First-principles data

Formula  Symmetry  System  Theory  Result  experiment
ScAlSiO  R-3m  -  DFT-PBEsol  N(E) within ~0.2 eV of EF 0.130 states/eV per atom  -
TiCoAl2  Fm-3m  -  DFT-PBE  ΔEf -0.29 eV/atom  -
RuCo3Ge2Si2  Cm  -1% biaxial strain in the (001) plane  DFT-PBEsol  N(E) within ~0.2 eV of EF 0.569 states/eV per atom; ΔE vs. the undeformed cell 2.537 meV atom⁻¹; avg. in-plane stress (+ = tension) -3.338 GPa  -
ZrVSi4  P2  -  DFT-PBEsol  atomic volume 14.4 Å^3/atom  -
M'-lutetium tantalate  -  +1% uniaxial strain along [010]  PET-MAD-S 1.6 (machine-learned potential)  atomic volume 11.9 Å^3/atom  unstrained LuTaO4 (P2/c): volume = 11.92 Å³/atom (diffraction)
cubic perovskite strontium cobaltite  Pm-3m  -2.4% biaxial strain in the (001) plane  PET-OMat-S (machine-learned potential)  atomic volume 11.3 Å^3/atom  unstrained SrCoO3 (Pm-3m): volume = 11.23 Å³/atom (diffraction)
Cs5AgTe3  P-62m  -  DFT (LDA)  atomic volume 45.7 Å^3/atom  -
ε-titanium hydride  I4/mmm  +1% biaxial strain in the (110) plane, other dimensions held  revPBE  lowest zone-center optical phonon frequency (negative if imaginary) 1052 cm^-1  -